Simulation summary

tetragonal manganese palladium nitride (Mn7PdN2) (P4/mmm) | r²SCAN | enthalpy of formation -0.42 eV/atom
monoclinic Bi2O6S (C2/c) | r²SCAN+rVV10 | enthalpy of formation -1.55 eV/atom
orthorhombic MnNiGe (Pnma) | r²SCAN | enthalpy of formation -0.32 eV/atom
monoclinic tungsten molybdenum oxide (W4MoO12) (C2/m) | r²SCAN | enthalpy of formation -2.10 eV/atom
1T-ZrTe2 | rev-vdW-DF2 | enthalpy of formation -0.90 eV/atom [expt.: formation enthalpy = -294.1 kJ/mol (powder, 298.15 K, fluorine combustion calorimetry)]
Rb2In2As2O (C2/m) | r²SCAN+rVV10 | enthalpy of formation -0.93 eV/atom
rhombohedral neodymium hafnium nitride (Nd5Hf3N8) (R-3m) | r²SCAN | enthalpy of formation -1.71 eV/atom
orthorhombic intermetallic Fe5Ir3 (Cmmm) | r²SCAN | enthalpy of formation -0.17 eV/atom
orthorhombic barium lutetium indium oxide (Ba2LuInO5) (Ima2), spin-unpolarized | r²SCAN+U | enthalpy of formation -2.95 eV/atom
monoclinic cesium thallium selenide (CsTlSe2) (C2/c) | r²SCAN | enthalpy of formation -0.80 eV/atom
NaGdO2 (I41/amd) | r²SCAN | enthalpy of formation -2.97 eV/atom
rhombohedral gallium aluminum oxide (GaAlO2) (R-3m) | r²SCAN | enthalpy of formation -2.41 eV/atom
Tl2SnSe5 (I4/mcm) | r²SCAN+rVV10 | enthalpy of formation -0.34 eV/atom
rhombohedral bismuth tin selenide (Bi2SnSe4) (R-3m) | r²SCAN+rVV10 | enthalpy of formation -0.44 eV/atom
monoclinic CaGeTe2 (Pm) | r²SCAN+rVV10 | enthalpy of formation -0.95 eV/atom
wolframite TaInO4 | r²SCAN | enthalpy of formation -2.63 eV/atom
orthorhombic intermetallic MgAu2In2 (Pmmn) | r²SCAN | enthalpy of formation -0.41 eV/atom
Au6Ga5 (Cm) | r²SCAN | enthalpy of formation -0.09 eV/atom
monoclinic strontium lead oxide (Sr2Pb3O8) (C2/m) | r²SCAN | enthalpy of formation -1.72 eV/atom
cubic iron rhodium boride (FeRh10B3) (Fm-3m) | r²SCAN | enthalpy of formation -0.18 eV/atom
rhombohedral magnesium indium nitride (MgIn2N2) (R-3m) | r²SCAN | enthalpy of formation -0.35 eV/atom
orthorhombic barium dysprosium nickel oxide (BaDy2NiO5) (Immm) | HSE06 | enthalpy of formation -2.98 eV/atom
MnNi6Al (Fm-3m) | r²SCAN | enthalpy of formation -0.30 eV/atom
rhombohedral PaCF (R-3m) | r²SCAN | enthalpy of formation -2.02 eV/atom
Ni7GaAs2 (I4/mmm) | r²SCAN | enthalpy of formation -0.25 eV/atom
cubic sodium cobalt arsenide (NaCo4As12) (Im-3) | r²SCAN | enthalpy of formation -0.30 eV/atom
Fe5Co4 (I4/mmm) | r²SCAN | enthalpy of formation -0.20 eV/atom
Sr4Zn3GaH4 (Pmm2) | r²SCAN | enthalpy of formation -0.40 eV/atom
Ba2TeSe2 (I4/mmm) | r²SCAN+rVV10 | enthalpy of formation -1.89 eV/atom
RbUO3 (Pm-3m) | r²SCAN | enthalpy of formation -3.18 eV/atom [expt.: formation enthalpy = -1521 kJ/mol (298.15 K, solution calorimetry)]
tetragonal copper aluminum tin selenide (CuAlSnSe4) (I-4) | r²SCAN | enthalpy of formation -0.61 eV/atom
rhombohedral Ag2GeTeO6 (R3) | r²SCAN | enthalpy of formation -1.03 eV/atom